gamma-O₃W, (010)-plane biaxial strain: +0.5%
functional: GGA-PBEsol
a-axis length: 7.681 Å
b lattice parameter: 7.494 Å
c-axis lattice parameter: 10.84 Å
mass density: 6.973 g/cm^3
average nearest-neighbor distance ⟨dNN⟩: 1.798 Å
minimum first-shell coordination distance d_min of W: 1.783 Å
expt.: O3W (monoclinic, P21/c): a = 7.297, b = 7.528, c = 7.68 Å (powder, P21/n setting, XRD Rietveld refinement, on the paper's own axes); unstrained O3W (P21/c): density = 7.16 g/cm³ (crystalline, approximate)

IrNO2F6 (Cmmm)
functional: HSE06+D3
a-axis length: 7.041 Å
b lattice parameter: 6.776 Å
c-axis lattice parameter: 5.710 Å
mass density: 4.294 g/cm^3
average nearest-neighbor distance ⟨dNN⟩: 1.655 Å

CN₄Si₂ (Aea2, orthorhombic), (010)-plane biaxial strain: -4.5%
functional: HSE
a-axis length: 5.238 Å
b lattice parameter: 14.08 Å
c-axis lattice parameter: 4.640 Å
mass density: 2.411 g/cm^3
average nearest-neighbor distance ⟨dNN⟩: 1.481 Å
minimum first-shell coordination distance d_min of Si: 1.690 Å
expt.: CN4Si2 (Aea2): a = 5.44, b = 13.58, c = 4.81 Å (powder, diffraction, on the paper's own axes)

Mo₂O₈Zr (P3̄m1, trigonal)
functional: HSE06+D3
a-axis length: 5.866 Å
c-axis lattice parameter: 6.078 Å
mass density: 3.769 g/cm^3
average nearest-neighbor distance ⟨dNN⟩: 1.771 Å
minimum first-shell coordination distance d_min of Zr: 2.074 Å
maximum first-shell Zr–neighbour separation r_max: 2.074 Å
expt.: Mo2O8Zr (monoclinic, C2/c): density = 4.771 g/cm³ (powder, X-ray density, X-ray diffraction)

CuSb₃Sn₂ (Cc, monoclinic), pressurized to 4 GPa
functional: r²SCAN
a-axis length: 7.589 Å
b lattice parameter: 13.12 Å
c-axis lattice parameter: 7.582 Å
mass density: 6.225 g/cm^3
average nearest-neighbor distance ⟨dNN⟩: 2.576 Å
minimum first-shell coordination distance d_min of Sb: 2.467 Å

As₂In₇N₃Sb₂ (P1, triclinic), pressurized to 2 GPa
functional: r²SCAN
a-axis length: 6.917 Å
b lattice parameter: 6.928 Å
c-axis lattice parameter: 6.955 Å
mass density: 6.465 g/cm^3
average nearest-neighbor distance ⟨dNN⟩: 2.355 Å
minimum first-shell coordination distance d_min of In: 2.188 Å

Ti2FeCo (P4/mmm)
functional: GGA-PBEsol
a-axis length: 2.925 Å
c-axis lattice parameter: 5.849 Å
mass density: 6.985 g/cm^3
average nearest-neighbor distance ⟨dNN⟩: 2.530 Å

C₄Hf₂MoSi (P3m1, trigonal), P3m1 ordered phase, 40% dissimilar pairs
functional: r²SCAN
a-axis length: 3.344 Å
c-axis lattice parameter: 11.27 Å
mass density: 8.049 g/cm^3
average nearest-neighbor distance ⟨dNN⟩: 2.003 Å

As₂B₅N₃ (Cm, monoclinic), (001)-plane biaxial strain: +2%
functional: r²SCAN
a-axis length: 9.745 Å
b lattice parameter: 2.965 Å
c-axis lattice parameter: 7.166 Å
mass density: 4.554 g/cm^3
average nearest-neighbor distance ⟨dNN⟩: 1.681 Å
minimum first-shell coordination distance d_min of As: 1.976 Å

SmGd2AlN (P4/mmm)
functional: GGA-PBEsol
a-axis length: 4.795 Å
c-axis lattice parameter: 4.850 Å
mass density: 7.532 g/cm^3
average nearest-neighbor distance ⟨dNN⟩: 2.602 Å

Al₂Ga₂MgO₈Zn (Imm2, orthorhombic), (001)-plane biaxial strain: -1%
functional: HSE
a-axis length: 5.710 Å
b lattice parameter: 5.789 Å
c-axis lattice parameter: 8.328 Å
mass density: 4.960 g/cm^3
average nearest-neighbor distance ⟨dNN⟩: 1.931 Å
minimum first-shell coordination distance d_min of Mg: 1.945 Å

L12 FePt3 (Pm-3m), +1.6% uniaxial strain along [111]
functional: r²SCAN
remark: not the ground state
a-axis length: 3.900 Å
mass density: 17.96 g/cm^3
average nearest-neighbor distance ⟨dNN⟩: 2.739 Å
minimum first-shell coordination distance d_min of Pt: 2.739 Å
maximum first-shell Pt–neighbour separation r_max: 2.776 Å
⟨ε⊥⟩: -0.461 %
expt.: unstrained FePt3 (L1_2 cubic, Pm-3m): a = 3.86 Å; unstrained FePt3 (isoferroplatinum, Pm-3m): density = 18.42 g/cm³ (calculated from X-ray cell)

Ni3AgSb2Bi (Cm)
functional: r²SCAN
a-axis length: 12.50 Å
b lattice parameter: 4.108 Å
c-axis lattice parameter: 5.042 Å
mass density: 9.595 g/cm^3
average nearest-neighbor distance ⟨dNN⟩: 2.553 Å
conventional-cell β: 100.1 deg

As₈B₂Ga₅In (R3m, rhombohedral)
functional: r²SCAN
a-axis length: 3.901 Å
c-axis lattice parameter: 77.20 Å
mass density: 5.309 g/cm^3
average nearest-neighbor distance ⟨dNN⟩: 2.327 Å

Mo2Sb3 (R-3c)
functional: GGA-PBEsol
a-axis length: 6.241 Å
c-axis lattice parameter: 19.85 Å
mass density: 8.290 g/cm^3
average nearest-neighbor distance ⟨dNN⟩: 2.660 Å

C₂₄H₁₆S₂ (P2₁, monoclinic), pressurized to 1 GPa
functional: rVV10
a-axis length: 10.41 Å
b lattice parameter: 7.281 Å
c-axis lattice parameter: 11.27 Å
mass density: 1.548 g/cm^3
average nearest-neighbor distance ⟨dNN⟩: 1.210 Å
minimum first-shell coordination distance d_min of S: 1.743 Å
expt.: C24H16S2 (P21): a = 11.686, b = 7.737, c = 10.674 Å (single crystal, 293 K, single-crystal X-ray diffraction, on the paper's own axes)

Co₈ScZr₃ (R3m, rhombohedral)
functional: r²SCAN
a-axis length: 4.825 Å
c-axis lattice parameter: 23.64 Å
mass density: 8.258 g/cm^3
average nearest-neighbor distance ⟨dNN⟩: 2.538 Å

PdSeSnTe₃ (P3m1, trigonal)
functional: r²SCAN
a-axis length: 4.082 Å
c-axis lattice parameter: 11.24 Å
mass density: 7.030 g/cm^3
average nearest-neighbor distance ⟨dNN⟩: 2.804 Å
minimum first-shell coordination distance d_min of Te: 2.692 Å
maximum first-shell Te–neighbour separation r_max: 3.529 Å

TiVCSi (P-3m1), -1.6% uniaxial strain along [0001]
functional: r²SCAN
a-axis length: 3.011 Å
c-axis lattice parameter: 12.15 Å
mass density: 4.834 g/cm^3
average nearest-neighbor distance ⟨dNN⟩: 2.186 Å
minimum first-shell coordination distance d_min of V: 2.041 Å
maximum first-shell V–neighbour separation r_max: 2.041 Å

BCo₂ (I4/mcm, tetragonal)
functional: r²SCAN
a-axis length: 4.923 Å
c-axis lattice parameter: 4.258 Å
mass density: 8.284 g/cm^3
average nearest-neighbor distance ⟨dNN⟩: 2.117 Å
expt.: a = 5.016, c = 4.22 Å (CuAl2 type, X-ray powder diffraction), density = 8.048 g/cm³ (X-ray)

C₈Nb₃Si₅ (P3m1, trigonal), +2.4% uniaxial deformation along [11̄00]
functional: r²SCAN
a-axis length: 3.236 Å
c-axis lattice parameter: 21.48 Å
mass density: 4.455 g/cm^3
average nearest-neighbor distance ⟨dNN⟩: 1.941 Å
minimum first-shell coordination distance d_min of Si: 1.876 Å
maximum first-shell Si–neighbour separation r_max: 1.966 Å

C₂₂H₁₄ (P1̄, triclinic)
functional: HSE06+D3
a-axis length: 6.145 Å
c-axis lattice parameter: 14.48 Å
mass density: 1.375 g/cm^3
average nearest-neighbor distance ⟨dNN⟩: 1.151 Å
minimum first-shell coordination distance d_min of C: 1.083 Å
maximum first-shell C–neighbour separation r_max: 1.447 Å
expt.: a = 7.597, b = 8.999, c = 11.034 Å (single crystal, 200 K, single-crystal X-ray diffraction, on the paper's own axes)

ordered Ge₀.₅Si₀.₅O₂ (Fdd2, orthorhombic)
functional: r²SCAN
a-axis length: 4.863 Å
b lattice parameter: 9.765 Å
c-axis lattice parameter: 15.16 Å
mass density: 3.038 g/cm^3
average nearest-neighbor distance ⟨dNN⟩: 1.629 Å
minimum first-shell coordination distance d_min of Si: 1.601 Å

Al₄Co₂Cu₃ (Pmmm, orthorhombic)
functional: GGA-PBEsol
a-axis length: 3.988 Å
b lattice parameter: 4.061 Å
c-axis lattice parameter: 8.124 Å
mass density: 5.255 g/cm^3
average nearest-neighbor distance ⟨dNN⟩: 2.409 Å

Cd₃Se₅TeZn₃ (P3m1, trigonal), (0001)-plane biaxial strain: -0.8%
functional: HSE
a-axis length: 4.199 Å
c-axis lattice parameter: 21.01 Å
mass density: 5.465 g/cm^3
average nearest-neighbor distance ⟨dNN⟩: 2.537 Å
minimum first-shell coordination distance d_min of Se: 2.458 Å
maximum first-shell Se–neighbour separation r_max: 2.654 Å

IrCu6 (R-3m), +1% uniaxial strain along [0001]
functional: r²SCAN
a-axis length: 4.070 Å
c-axis lattice parameter: 17.69 Å
mass density: 11.26 g/cm^3
average nearest-neighbor distance ⟨dNN⟩: 2.446 Å
minimum first-shell coordination distance d_min of Ir: 2.531 Å
maximum first-shell Ir–neighbour separation r_max: 2.859 Å

ZrTiSe3Te (Cm), at 1.5 GPa
functional: r2SCAN+rVV10
a-axis length: 13.81 Å
b lattice parameter: 3.697 Å
c-axis lattice parameter: 6.416 Å
mass density: 5.737 g/cm^3
average nearest-neighbor distance ⟨dNN⟩: 2.615 Å
minimum first-shell coordination distance d_min of Se: 2.549 Å

GeNSc₆Sn (F4̄3m, cubic)
functional: GGA-PBEsol
a-axis length: 8.761 Å
mass density: 4.693 g/cm^3
average nearest-neighbor distance ⟨dNN⟩: 2.366 Å

MoNb₂S₈Ta (Pmm2, orthorhombic), +0.5% uniaxial deformation along [100]
functional: r2SCAN+D3(BJ)
a-axis length: 3.309 Å
b lattice parameter: 12.19 Å
c-axis lattice parameter: 5.701 Å
mass density: 5.193 g/cm^3
average nearest-neighbor distance ⟨dNN⟩: 2.444 Å
minimum first-shell coordination distance d_min of S: 2.424 Å

Ba₂O₆SnTi (Fm3̄m, cubic)
functional: GGA-PBEsol
a-axis length: 8.094 Å
mass density: 6.729 g/cm^3
average nearest-neighbor distance ⟨dNN⟩: 2.160 Å
minimum first-shell coordination distance d_min of Sn: 2.076 Å
maximum first-shell Sn–neighbour separation r_max: 2.076 Å

Fe₂MnNi₅Pt₂ (P4/mmm, tetragonal)
functional: GGA-PBEsol
a-axis length: 2.599 Å
c-axis lattice parameter: 17.56 Å
mass density: 11.91 g/cm^3
average nearest-neighbor distance ⟨dNN⟩: 2.505 Å
minimum first-shell coordination distance d_min of Fe: 2.473 Å
maximum first-shell Fe–neighbour separation r_max: 2.599 Å

GeIn₂P₄Sn (Fmm2, orthorhombic), (001)-plane biaxial strain: +1.5%
functional: r²SCAN
a-axis length: 8.081 Å
b lattice parameter: 9.534 Å
c-axis lattice parameter: 10.06 Å
mass density: 4.670 g/cm^3
average nearest-neighbor distance ⟨dNN⟩: 2.448 Å
minimum first-shell coordination distance d_min of Ge: 2.348 Å